Computed values

Q: What does PBEsol give for the Mg2 O4 Sn1 (0 1 0) surface [Pbam, orthorhombic] (slab thickness = 14.7 Å)?
A: The ionization energy is 6.7 eV.

Q: What does PBE give for a Ga-for-Zn substitution (Ga_Zn) (site 3 of 3) in Hg2 Mg1 S6 Zn3 [Cm, monoclinic] (site fraction 1/6)?
A: The substitution energy is 1.0 eV.

Q: What does PBE give for the Ga1 In1 Se3 (11-20) surface [R3c, rhombohedral] (slab thickness = 10.2 Å)?
A: The electron affinity (EA) is 5.3 eV.

Task: estimate the PET-OMat-S (machine-learned potential) result for H1 Li1 [Fm-3m, cubic].
Answer: V/N 8 Å^3/atom
Measurements on it find a volume of 8.45 Å³/atom (diffraction).